How well do first-principles methods describe Li4Ce3Ge4 (Immm)?

Volume. Calculations give 20.49 Å³/atom with r²SCAN and 20.21 Å³/atom with r2SCAN+rVV10. In the lab it is 20.66 Å³/atom (200 K, diffraction).